DFT results

With r²SCAN, we obtain for NbMn2Ni9 (P4/mmm) an atomic volume of 12 Å³ per atom.

Calculations on SrSn3S4 (R-3m) with HSEsol yield an atomic volume of 25 Å³ per atom.

With r2SCANh, we obtain for Ag2MgSiS4 (Pc) an atomic volume of 22 Å³ per atom.

Calculations on Li5CuAl2 (R3m) with r²SCAN yield an atomic volume of 15 Å³ per atom.

Calculations on Pt2Sc2O7 (Fd-3m) with r²SCAN yield an atomic volume of 11 Å³ per atom.

Calculations on Y3Cu3Sb4 (I-43d) with r²SCAN yield an atomic volume of 22 Å³ per atom.

Calculations on CdNi2TeO6 (R3) with r2SCAN+U yield an atomic volume of 11 Å³ per atom.

With r2SCANh, we obtain for chalcopyrite cadmium silicon arsenide an atomic volume of 24 Å³ per atom.

Calculations on Cu2NiSiO5 (C2/m) with r2SCAN+U yield an atomic volume of 11 Å³ per atom.

With r2SCAN+rVV10, we obtain for Ga3PSe3 (R3m) an atomic volume of 23 Å³ per atom.

Calculations on orthorhombic palladium diselenide with HSE06+D3 yield an atomic volume of 21 Å³ per atom. When PdSe2 (Pbca) is measured, the volume is 21.20 Å³/atom (diffraction).

With r²SCAN, we obtain for HfZr5N5 (C2/m) an atomic volume of 13 Å³ per atom.

With HSE, we obtain for Lu2O2(CN2) (P-3m1) an atomic volume of 13 Å³ per atom.

With r2SCAN+rVV10, we obtain for BiScSe2 (R-3m) an atomic volume of 27 Å³ per atom.

Calculations on BaMg4Si2 (Cmmm) with r²SCAN yield an atomic volume of 24 Å³ per atom.

With r²SCAN, we obtain for Pt5ZnAs (P4/mmm) an atomic volume of 16 Å³ per atom.

With r2SCAN+rVV10, we obtain for K3SiTe3 (C2/m) an atomic volume of 37 Å³ per atom. Measurements on it find a volume of 37.13 Å³/atom (diffraction).

With r²SCAN, we obtain for ZrCu4Ag (F-43m) an atomic volume of 14 Å³ per atom.

With r²SCAN, we obtain for CdZn4S5 (I-4) an atomic volume of 21 Å³ per atom.

With r2SCAN+rVV10, we obtain for Ba8Bi4O3 (C2) an atomic volume of 35 Å³ per atom.

Calculations on orthorhombic antiperovskite Ba3SiO with r²SCAN yield an atomic volume of 31 Å³ per atom.

With r²SCAN, we obtain for AuPb (P63/mmc) an atomic volume of 25 Å³ per atom.

With r²SCAN, we obtain for AgInAl4Te8 (C2) an atomic volume of 33 Å³ per atom.

With r2SCAN+rVV10, we obtain for MgHg3Te4 (P-43m) an atomic volume of 34 Å³ per atom.

Calculations on BaCuSeF (P4/nmm) with HSE yield an atomic volume of 21 Å³ per atom.

Calculations on YRuGa2 (Pnma) with GGA-PBEsol yield an atomic volume of 18 Å³ per atom.

With r²SCAN, we obtain for LiTiPd6 (Fm-3m) an atomic volume of 15 Å³ per atom.

With GGA-PBEsol, we obtain for Sc3GeN (P4/mbm) an atomic volume of 16 Å³ per atom.

Calculations on Mg4HgS5 (R3m) with r2SCANh yield an atomic volume of 23 Å³ per atom.

Calculations on Cd2V2O7 (C2/m) with r²SCAN yield an atomic volume of 14 Å³ per atom. Experiment gives Cd2V2O7 (P-1) a volume of 12.79 Å³/atom (296 K, diffraction).

Calculations on Ba3SiBr2 (Immm) with r2SCAN+rVV10 yield an atomic volume of 38 Å³ per atom.

Calculations on In4SbSe3 (I4/mmm) with r2SCAN+rVV10 yield an atomic volume of 25 Å³ per atom.